Compound  Symmetry  System  Method  Remark  Result  experiment
VCo3Te4  P-43m  -  HSE12s  -  theoretical energy gap 0.00 eV  -
ZnSe  Pmmn  -  r2SCAN  without LO-TO splitting  top zone-centre optical mode 240 1/cm  ZnSe (zincblende, F-43m): highest zone-centre phonon = 207 cm⁻¹ (Raman scattering)
Pt2Si  Fm-3m  -  LDA  -  DOS within ~0.2 eV of EF 0.556 states/eV per atom; average vF 5.058 10⁵ m/s  -
Sc4PdNi2Cu  R-3m  +1% biaxial strain in the (10-10) plane  r2SCAN  -  volume per atom 16.7 Å³/atom  -
WTaCu2  P-6m2  -  PBEsol  -  volume per atom 14.4 Å³/atom  -
4Hb-TaS2  -  +0.5% biaxial strain in the (0001) plane  r2SCAN+D3(BJ)  without LO-TO splitting  top zone-centre optical mode 399 1/cm  unstrained TaS2 (2H, P63/mmc): highest zone-centre phonon = 404 cm⁻¹ (single crystal, 300 K, Raman spectroscopy)
WC-type NbN  -  -3% uniaxial strain along [11-20], other dimensions held  HSE06  -  total energy per atom referenced to zero strain 20.95 meV/atom; uniaxial normal stress (compression negative) -21.84 GPa  -
AgInSnSe4  I-4  -  HSE06  -  crystal density 5.364 g/cm³; mean nearest-neighbour distance 2.577 Å; unit-cell edge length a 5.978 Å; c-axis length 11.39 Å; average nearest-neighbor distance around Se (CN = 3) 2.614 Å  -